{"compound": "Ti4HfN4", "space_group": "I4/m", "method": "rev-vdW-DF2", "remark": "doubtful: it includes the strain energy of another functional's geometry", "formation energy [eV/atom]": -1.80}
{"compound": "Cd3Mg2Se2Te3", "space_group": "Imm2", "system": "(100) face, 6.7-Å-thick slab", "method": "r2SCAN", "remark": "doubtful: the cells may differ in a second way, such as a distortion that only some of them made, so their differences needn't come from the stated change", "ionization energy [eV]": 5.61}
{"compound": "Pd2B", "space_group": "Pnnm", "system": "(110) face, 6.9-Å-thick slab", "method": "vdW-DF", "density of states within about 0.2 eV of the Fermi level [states/eV per atom]": 0.334}
{"compound": "Al2Ga4N5P", "space_group": "Cm", "system": "neutral V_{Ga} defect (site 3 of 4), cell size N_atoms = 36", "method": "PBEsol", "largest spin moment on one atom [μB]": 0.248}
{"compound": "Pt2S3 (platinum sesquisulfide)", "space_group": "C2/m", "system": "P_{S} defect (site 3 of 3), 1 out of 18", "method": "GFN1-xTB (tight binding)", "density of states within about 0.4 eV of the Fermi level [states/eV per atom]": 0.263}
{"compound": "AlGaHgS3Se", "space_group": "P1", "system": "Sb_{Hg} defect, 1 out of 5", "method": "r²SCAN+rVV10", "calculated widest gap near the Fermi level [eV]": 0.910, "calculated gap between filled and empty levels [eV]": 0.574}
{"compound": "Hg2Yb", "space_group": "P6/mmm", "system": "Sc_{Yb} defect, 1 out of 12", "method": "PET-OMat-S (machine-learned potential)", "substitution energy [eV]": 0.34}
{"compound": "Cd4MgS5", "space_group": "I-4", "method": "r2SCAN", "lattice constant a [Å]": 9.224, "lattice constant c [Å]": 5.837}
{"compound": "AlCuIrTi", "space_group": "F-43m", "method": "vdW-DF-cx", "remark": "doubtful: it includes the strain energy of another functional's geometry", "formation energy [eV/atom]": -0.68}
{"compound": "CoLa2Ba2Te2O12", "space_group": "R-3", "method": "r2SCAN", "net magnetic moment [μB/atom]": 0.16, "observed": "saturation moment per atom 0.1105 μB (powder, in a saturating field, 1.3 K, pulsed-field magnetisation)"}
{"compound": "IrTa", "space_group": "I41/amd", "system": "(101) face, 10.6-Å-thick slab", "method": "mBEEF", "remark": "doubtful: it includes the strain energy of another functional's geometry", "surface energy [J/m2]": 3.21}
{"compound": "Pt5GaAs", "space_group": "P4/mmm", "system": "neutral As vacancy, 28-atom cell, from the pure elements", "method": "HSE06", "remark": "doubtful: it includes the strain energy of another functional's geometry", "formation energy [eV]": 3.79}
{"compound": "SnGe3CSi7", "space_group": "Cm", "method": "GFN1-xTB (tight binding)", "volume [Å³/atom]": 21.2}
{"compound": "BaCaMn2O5", "space_group": "P4/mmm", "system": "neutral Ca-on-Mn antisite, 36-atom cell, from the pure elements", "method": "PBEsol", "remark": "not the ground state", "formation energy [eV]": -1.88}
{"compound": "W2TiMoSe8", "space_group": "Pmm2", "system": "Bi substituting for Se (next to 1 Mo and 2 W), 1 in 16", "method": "r²SCAN+SOC", "remark": "doubtful: it includes the strain energy of another functional's geometry", "substitution energy [eV]": 2.30}
{"compound": "Al5CuY3", "system": "(10-10)-oriented slab, thickness ≈ 12 Å, indices referred to the ordered cell", "method": "PBEsol", "density of states within about 0.2 eV of the Fermi level [states/eV per atom]": 0.502}
{"compound": "B2 AlGd", "system": "(110) face, 5.1-Å-thick slab", "method": "r²SCAN+SOC", "remark": "doubtful: it includes the strain energy of another functional's geometry", "surface energy [J/m2]": 0.98}
{"compound": "CaAu2SiS4", "space_group": "I222", "method": "PBEsol", "mean electron effective mass [m_e]": 0.27}
{"compound": "La2CoMnO6 (lanthanum cobalt manganite)", "space_group": "P21/c", "system": "(010) face, 8.1-Å-thick slab", "method": "r2SCAN", "ionization energy [eV]": 4.84}
{"compound": "Ta2PtSe6", "system": "W_{Ta} defect in a sheet, 1 out of 6", "method": "r2SCAN", "remark": "doubtful", "work function [eV]": 5.02}
{"compound": "LaNbO4 (lanthanum niobate)", "space_group": "I41/a", "system": "Al_{Nb} defect, 1 out of 8", "method": "DD-r²SCANH", "net spin moment of the cell [μB]": 2, "largest spin moment on one atom [μB]": 0.430}
{"compound": "WNbTiN3", "space_group": "P-6", "system": "neutral V_{Ti} defect, vs. pure elements, 36 atoms/cell", "method": "PET-MAD-S 1.6 (machine-learned potential)", "formation energy [eV]": 3.72}
{"compound": "CrTa2S5Se", "space_group": "Cm", "system": "isolated sheet, 1 layer thick", "method": "r²SCAN+D3(BJ)", "mean distance to the nearest neighbour [Å]": 2.420, "height between the outermost atoms [Å]": 3.214, "lattice constant a [Å]": 5.730, "lattice constant b [Å]": 9.893}
{"compound": "beta-InSe", "space_group": "P63/mmc", "system": "sheet, 2 layers", "method": "r²SCAN+D3(BJ)", "cleavage energy [J/m2]": 0.25}
{"compound": "AlPd3", "space_group": "I4/mcm", "system": "Sn_{Al} defect, 1 out of 8", "method": "PBEsol", "density of states within about 0.4 eV of the Fermi level [states/eV per atom]": 0.561}
{"compound": "BaIrO3", "space_group": "P63mc", "system": "(10-10) surface, 19.8 Å film", "method": "HSEsol", "remark": "doubtful: it includes the strain energy of another functional's geometry", "surface energy [J/m2]": 0.47}
{"compound": "AuRbI4O12", "space_group": "C2", "system": "neutral O_{i} defect, cell size N_atoms = 36", "method": "HSE06", "calculated widest gap near the Fermi level [eV]": 2.882, "calculated gap between filled and empty levels [eV]": 2.882, "observed": "undoped AuRbI4O12 (C2): band gap 2.5 eV"}
{"compound": "Cu2AgLa8", "space_group": "C2/m", "system": "(010) face, 7.7-Å-thick slab", "method": "PBEsol", "density of states within about 0.2 eV of the Fermi level [states/eV per atom]": 1.505}
{"compound": "Mo2Sn2S5Se3", "space_group": "Cm", "system": "isolated sheet, 1 layer thick", "method": "TM", "remark": "doubtful: it includes the strain energy of another functional's geometry", "formation energy [eV/atom]": -0.45}
{"compound": "Cu2Ag5", "space_group": "C2/m", "system": "(100) face, 9.5-Å-thick slab", "method": "N12", "work function [eV]": 3.98}
{"compound": "GaMo2C MAX phase", "space_group": "P63/mmc", "system": "S_{C} defect, 1 out of 8", "method": "vdW-DF2", "density of states within about 0.4 eV of the Fermi level [states/eV per atom]": 0.657}
{"compound": "Mo5Ti2", "space_group": "R-3m", "system": "(0001) face, 12.7-Å-thick slab", "method": "r2SCAN", "surface energy [J/m2]": 3.36}